Calculated properties

crystal; symmetry; case; observed; theory; remark; result
rhombohedral Zr3CN; R3c, No. 161; +1% biaxial strain in the (10-10) plane; -; DFT-LDA; -; computed energy gap 0.00 eV
Ca3WO6; P21/c; +1.6% biaxial strain in the (001) plane; Ca3WO6 (P21/c): a = 5.546, b = 5.809 Å (powder X-ray diffraction, on the paper's own axes); DFT (PBE); -; "cell parameter a 5.671 Å; lattice parameter b 5.959 Å; lattice parameter c 9.754 Å; mass per unit volume 4.917 g/cm3; average nearest-neighbour interatomic distance 2.069 Å; distance from oxygen to the closest atom in its first coordination shell 1.945 Å"
Sr2MnO4; I4/mmm; -; volume = 12.80 Å³/atom (diffraction); DFT (PBEsol); -; mean atomic volume 12.6 Å^3/atom
hexagonal gallium monophosphide; P63/mmc, No. 194; -; -; WC; -; density of states N(E) averaged over approximately E_F ± 0.2 eV 0.365 states/eV per atom
marcasite iron disulphide; -; -1.5% biaxial strain in the (001) plane; -; r2SCAN meta-GGA; -; computed energy gap 1.39 eV
monoclinic FeCrB8; P2/m, No. 10; -; -; DFT-LDA; -; density of states N(E) averaged over approximately E_F ± 0.2 eV 0.213 states/eV per atom
trigonal Zn3HgS2Te2; P3m1, No. 156; -; -; DFT (PBEsol); -; mean atomic volume 24.9 Å^3/atom
orthorhombic Li2NaO3; Amm2, No. 38; -; -; DFT (PBEsol); -; hole effective mass m_h* harmonically averaged over directions 2.551 m_0
GaAlS3; R-3c; -; -; HSE06@PBE; -; computed energy gap 2.16 eV
tetragonal HfAl2SrO6; P4/mmm, No. 123; -; -; PBE+U; -; computed E_g (direct) 2.778 eV
GaInSe2; -; sheet, +4% biaxial strain in its plane; -; DFT (PBEsol); without LO-TO splitting; highest-frequency Γ mode without LO–TO splitting 255 1/cm
hexagonal MnBeN2; P63/mmc, No. 194; -; -; DFT (PBEsol); -; net magnetization 0.25 Bohr magnetons per atom
half-Heusler MnIrSb; -; -2.4% uniaxial strain along [001]; -; DFT (PBEsol); -; "density of states N(E) averaged over approximately E_F ± 0.2 eV 0.424 states/eV per atom; mean Fermi speed 4.281 10⁵ m/s; spin polarization near the Fermi level 68.84 %; largest local spin magnetic moment μ_spin 3.191 μB; E_strained − E_unstrained 3.779 meV atom⁻¹; tension-positive uniaxial stress -2.701 GPa"
trigonal Al2YTiO6; P-3m1, No. 164; -; -; PW91; doubtful: the average over energy may be far from the value at the Fermi level itself, and can even change the other way; density of states N(E) averaged over approximately E_F ± 0.2 eV 0.269 states/eV per atom
ZrTa4C5; R-3m; -; -; r2SCAN meta-GGA; -; mean atomic volume 11.5 Å^3/atom
cubic PtNi7; Fm-3m, No. 225; -; -; DFT (PBEsol); -; net magnetization 0.60 Bohr magnetons per atom
cubic Sn5Si3; P-43m, No. 215; -; -; DFT (PBEsol); -; enthalpy of formation 0.13 eV atom⁻¹
La2YSc3O9; P-3m1; -; -; DFT (PBE); -; hole effective mass m_h* harmonically averaged over directions 1.100 m_0
tetragonal CdBa4O5; I4/mmm, No. 139; on the lattice of Ba4SrO5; -; DFT (PBE); -; "average nearest-neighbour interatomic distance 2.508 Å; ⟨d⟩ from the Cd site to its 6 NNs 2.620 Å"
hexagonal GaFe6Sb; P-6m2, No. 187; spins ferromagnetic; -; r2SCAN meta-GGA; doubtful: it includes the strain energy of another functional's geometry; enthalpy of formation 0.00 eV atom⁻¹
tetragonal NbTaTl2O6; P4/mmm, No. 123; +1% uniaxial strain along [110]; -; DFT-LDA; doubtful: it includes the strain energy of another functional's geometry; E_strained − E_unstrained 2.517 meV atom⁻¹
4H-carborundum; -; -; C44 = 163 GPa (4H, 300 K); PET-MAD-S 1.6 (machine-learned potential); -; C44 147.7 GPa
rhombohedral ZnMgSe2; R3m, No. 160; -; -; PET-MAD-S 1.6 (machine-learned potential); -; "G_VRH 22.43 GPa; Young's modulus E in the Hill approximation 58.93 GPa; C11 88.16 GPa; C12 36.64 GPa; C13 31.79 GPa; C33 98.19 GPa"
cubic PtCoMoTi; F-43m, No. 216; -; -; DFT (PBE); not the ground state; "mass per unit volume 11.62 g/cm3; average nearest-neighbour interatomic distance 2.643 Å; cell parameter a 6.103 Å; ⟨d⟩ from the Pt site to its 8 NNs 2.643 Å"